Computed values

Hg2Mg2Te5Zn (space group Cm), (010) facet, d_slab = 4.5 Å
functional: r2SCAN
calculated smallest direct gap: 2.294 eV

zinc-blende AsGa
functional: rev-vdW-DF2
calculated smallest direct gap: 0.252 eV
observed: band gap 1.43 eV (bulk)

ordered W0.5Mo0.5O2 (space group Cm), 2D form, 1-layer slab
functional: LDA
calculated smallest direct gap: 1.675 eV

orthorhombic MgSiN2 (space group Pna21)
functional: PBE
calculated smallest direct gap: 4.547 eV
observed: MgSiN2 (Pna21): smallest direct gap 6.35 eV (film, optical transmittance)

AlAs2Ga2P (space group Imm2), (010) facet, d_slab = 18.0 Å
functional: HSE06@PBE
calculated smallest direct gap: 2.028 eV

Cu2O (space group Pn-3m), (111) surface, 4.9 Å film
functional: HSEsol
calculated smallest direct gap: 2.078 eV
observed: bulk Cu2O (Pn-3m): band gap 2.17 eV (0 K)

Sr2TiSnO6 (space group I4/m), (100) surface, 8.5 Å film
functional: PBE
calculated smallest direct gap: 2.484 eV

Bi5SbTe9 (space group Cm), 2D form, 1-layer slab
functional: LDA
calculated smallest direct gap: 1.171 eV

AlGaInP3 (space group P3m1)
functional: PBEsol
calculated smallest direct gap: 1.078 eV

AsBrSn2 (space group Pmn21), 2D form, thickness of 2 layers
functional: HSE03
calculated smallest direct gap: 1.187 eV

CuLaOSe (space group P4/nmm)
functional: HSE06
calculated smallest direct gap: 2.768 eV
observed: band gap 2.82 eV (tetragonal, direct)

SnGeS2 (space group Pmc21), sheet, 1 layer
functional: LDA
calculated smallest direct gap: 1.442 eV

rock-salt MgSe, (001) facet, d_slab = 8.2 Å
functional: HSE06@PBE
calculated smallest direct gap: 3.215 eV
observed: bulk MgSe (zinc blende, F-43m): band gap 4.05 eV (300 K)

AlAs5Ga2In2 (space group Cm), (010) facet, d_slab = 4.1 Å
functional: SCAN
calculated smallest direct gap: 1.795 eV

AsGaInN (space group R3m), (11-20) facet, d_slab = 5.7 Å
functional: PBE
calculated smallest direct gap: 0.612 eV

Ge2N2O (space group Cmc21), (010) facet, d_slab = 11.6 Å
functional: PBE0@PBE
calculated smallest direct gap: 3.988 eV

CdSSeZn (space group P3m1), (11-20) facet, d_slab = 4.1 Å
functional: HSE06@PBE
calculated smallest direct gap: 3.435 eV
observed: Cd0.5Zn0.5S0.5Se0.5 (wurtzite, P63mc): band gap 2.43 eV (film, 300 K, optical transmission)

B2 KCl (space group Pm-3m), (110) surface, 15.9 Å film
functional: PBE0@PBE
calculated smallest direct gap: 6.287 eV
observed: bulk KCl (Fm-3m): band gap 8.4 eV (direct)

Li2O2Pd (space group Immm)
functional: HSE06@PBE
calculated smallest direct gap: 3.691 eV

As2Br2HfTi (space group Pm)
functional: PBE+D3(BJ)
calculated smallest direct gap: 0.988 eV

β-HfIN, 2D form, 1-layer slab
functional: PBE+D3(BJ)
calculated smallest direct gap: 2.166 eV

PtS4Sn (space group C2/m), 2D form, thickness of 2 layers
functional: HSE06@PBE
calculated smallest direct gap: 2.223 eV

NaS2Y (space group R-3m), (11-20) facet, d_slab = 9.8 Å
functional: r2SCAN
calculated smallest direct gap: 2.249 eV

delafossite CuInO2 (space group R-3m), (11-20) facet, d_slab = 6.6 Å
functional: PBEsol
calculated smallest direct gap: 0.374 eV

ordered Sn0.5Ge0.5Se (space group Pmc21), 2D form, 1-layer slab
functional: HSE06@PBE
calculated smallest direct gap: 1.665 eV

demicheleite-(I) (BiIS), (010) facet, d_slab = 4.2 Å
functional: r2SCAN
calculated smallest direct gap: 2.644 eV
observed: bulk BiIS (Pnma): smallest direct gap 1.63 eV (room-temperature photoluminescence peak)

alpha-AlLiO2 (space group R-3m), (11-20) facet, d_slab = 7.0 Å
functional: r2SCAN+D4
calculated smallest direct gap: 3.893 eV

α-GeTe, (11-20) facet, d_slab = 4.2 Å
functional: PBE
calculated smallest direct gap: 0.724 eV

Ga3AsSb2 (space group Imm2), (100) surface, 8.4 Å film
functional: HSE06
calculated smallest direct gap: 1.518 eV

ordered SnSe0.75S1.25 (space group Cm), 2D form, 1-layer slab
functional: PBE+D3(BJ)
calculated smallest direct gap: 1.011 eV
observed: bulk SnSe0.75S1.25 (alloy, P-3m1): optical gap 1.71 eV (300 K, piezoreflectance)

CdHgSSe (space group R3m), (11-20) facet, d_slab = 6.5 Å
functional: PBE
calculated smallest direct gap: 1.108 eV

alpha-CdO4S
functional: HSE06@PBE
calculated smallest direct gap: 5.491 eV